{"formula": "ScGaAlInO6", "sg": "R3", "case": "+1.5% uniaxial strain along [0001]", "xc": "GW (G0W0 from PBEsol)", "calculated electronic band gap [eV]": 5.08}
{"formula": "Sn2GeSiO8", "sg": "Cmm2", "case": "-2.4% (010) biaxial strain", "xc": "HSE06@PBE", "calculated electronic band gap [eV]": 3.85}
{"formula": "gamma′-Fe3PdN", "xc": "DFT-PBEsol", "stiffness matrix element C44 [GPa]": 88.96, "largest atomic spin magnetic moment [μ_B]": 2.504, "polycrystalline Poisson's ratio ν (Hill average)": 0.303, "aggregate compressional wave velocity VP [km/s]": 6.316, "vt (polycrystal) [km/s]": 3.359, "Debye temperature (elastic) [K]": 502.8}
{"formula": "NaMgHBr2", "sg": "Pmmm", "xc": "PBEsol+D3(BJ)", "remark": "doubtful", "average electron effective mass [m₀]": 0.37}
{"formula": "rutile TiO2", "sg": "P4_2/mnm", "case": "+1% uniaxial strain parallel to [100]", "xc": "GFN1-xTB (tight binding)", "average volume per atom [Å³ per atom]": 9.3, "expt.": "unstrained TiO2 (P42/mnm): volume = 10.41 Å³/atom (diffraction)"}
{"formula": "Cs2CuBiCl6", "sg": "P4/mmm", "xc": "DFT-PBEsol", "ρ [g cm⁻³]": 4.306, "mean nearest-neighbour distance [Å]": 2.731, "cell parameter a [Å]": 5.341, "c-axis lattice parameter [Å]": 10.15, "Cl-site bond length averaged over the 2 nearest neighbours [Å]": 2.626}
{"formula": "AlBN2", "sg": "Cm", "xc": "DFT (LDA)", "average volume per atom [Å³ per atom]": 8.9}
{"formula": "MoSSe", "sg": "Cm", "case": "+1.5% biaxial strain in the (100) plane", "xc": "HSE06@PBE", "calculated lowest direct bandgap [eV]": 1.606}
{"formula": "TaTiSe2Te2", "sg": "P3m1", "xc": "DFT (LDA)", "average volume per atom [Å³ per atom]": 23.1}
{"formula": "GaAs", "sg": "F-43m", "case": "on the lattice of GaP", "xc": "PBE+D3(BJ)", "polycrystalline Poisson's ratio ν (Hill average)": 0.334, "aggregate compressional wave velocity VP [km/s]": 5.447, "vt (polycrystal) [km/s]": 2.722, "Debye temperature (elastic) [K]": 331.3, "expt.": "unstrained GaAs (F-43m): Poisson's ratio = 0.244 (isotropic average of measured elastic constants), longitudinal speed of sound = 5.2 km/s (293 K), transverse speed of sound = 3.35 km/s (300 K), Debye temperature = 362 K (273.2 K, calorimetric)"}
{"formula": "AlGaMgO4", "sg": "R3m", "case": "+2.4% (11-20) biaxial strain", "xc": "DFT-PBEsol", "average electron effective mass [m₀]": 0.30}
{"formula": "InAl2P3", "sg": "P3m1", "xc": "PET-OMAD-S (machine-learned potential)", "stiffness matrix element C44 [GPa]": 31.61, "polycrystalline Poisson's ratio ν (Hill average)": 0.293, "empirically estimated Vickers hardness [GPa]": 5.497, "aggregate compressional wave velocity VP [km/s]": 6.152, "vt (polycrystal) [km/s]": 3.327, "Debye temperature (elastic) [K]": 394.4}